| Compound | Space group | System | Functional | Plasma energy of the free electrons [eV] | experiment |
|---|---|---|---|---|---|
| Ba2GaGe3 | P-6m2 | - | r2SCAN, from the optical spectrum | 3.97 | - |
| ZrGeSb | P4/nmm | - | r2SCAN, from the optical spectrum | 4.45 | - |
| Hf2TiC2Cl2 | R-3m | - | r2SCAN+rVV10, from the optical spectrum | 3.35 | - |
| Li2Mg2Ga5Al | R3m | - | r2SCAN, from the optical spectrum | 4.45 | - |
| LuMgPd2 | R-3m | - | r2SCAN, from the optical spectrum | 5.92 | - |
| MgHf₂N₃ | P3̄m1 | - | r2SCAN+rVV10, from the optical spectrum | 4.69 | - |
| Y₂MgAu₂ | P4/mbm | wavelength: 633, thickness: 10 | PBE, from the optical spectrum | 3.94 | - |
| KCu₈Se₈ | Cmmm | - | r2SCAN+rVV10, from the optical spectrum | 3.36 | - |
| Sc₃HgC | Pm3̄m | - | r2SCAN, from the optical spectrum | 2.51 | - |
| Zr₂Pb₂C | P3̄m1 | - | r2SCAN+rVV10, from the optical spectrum | 4.51 | - |
| ordered Mg₀.₂Zn₀.₈Ag | P2₁ | - | r2SCAN, from the optical spectrum | 4.44 | - |
| SrPdZn2 | Cmcm | - | r2SCAN, from the optical spectrum | 4.75 | - |
| SrMg₂Cd₂ | I4/mmm | wavelength: 282, thickness: 10 | r2SCAN+rVV10, from the optical spectrum | 6.49 | - |
| Ca₃Ga₂Si₄ | P6̄2m | - | r2SCAN, from the optical spectrum | 4.12 | - |
| CaIr₂Ge₂ | I4/mmm | - | r2SCAN+rVV10, from the optical spectrum | 4.38 | - |
| ScHf₂Ti₅N₈ | I4/mmm | - | r2SCAN, from the optical spectrum | 6.27 | - |
| Y₃GeC | Pm3̄m | - | r2SCAN+rVV10, from the optical spectrum | 3.45 | - |
| Cs₃PtAu₂ | P6₃/mmc | wavelength: 1064, thickness: 10 | PBEsol, from the optical spectrum | 3.28 | - |
| 2H-tantalum diselenide | - | - | r2SCAN, from the optical spectrum | 2.92 | plasma energy 0.746 eV (along c, from the spectral weight below 2,000 cm⁻¹, by infrared reflectivity, on a single crystal) |
| Ti2Se2S | Immm | wavelength: 633, thickness: 200 | PBEsol, from the optical spectrum | 3.99 | - |
| Mg6AuGa2 | P-62m | - | r2SCAN, from the optical spectrum | 5.23 | - |
| MgNiSn | F4̄3m | - | r2SCAN, from the optical spectrum | 7.04 | - |
| Li2Ti2CO2 | R-3m | - | r2SCAN+rVV10, from the optical spectrum | 4.12 | - |
| BaMg3Zn2 | P6/mmm | - | r2SCAN, from the optical spectrum | 5.16 | - |
| PtGaGe | F-43m | wavelength: 300, thickness: 10 | PBEsol, from the optical spectrum | 6.75 | - |
| Ca₃Ni₇B₂ | R3̄m | - | r2SCAN, from the optical spectrum | 2.33 | - |
| Hg₃Ge | R3̄m | - | r2SCAN+rVV10, from the optical spectrum | 6.03 | - |
| Mg₂GaB₂ | P6₃/mmc | - | r2SCAN, from the optical spectrum | 6.32 | - |
| Lu₂OsCF₂ | Immm | - | r2SCAN+rVV10, from the optical spectrum | 4.15 | - |
| Y₂CI | P6₃/mmc | - | r2SCAN+rVV10, from the optical spectrum | 2.96 | - |
| Ba₅Cu₄₂P₁₀ | P4/mmm | wavelength: 800, thickness: 10 | r2SCAN, from the optical spectrum | 4.84 | - |
| SrPb₂Sn | P3m1 | - | r2SCAN, from the optical spectrum | 2.87 | - |